Simulation summary

vdW-DF-cx run on tetragonal VMoO5 (space group P4/n) finished: calculated band gap = 0.00 eV; vs measured: band gap 1.6 eV (photoacoustic spectroscopy)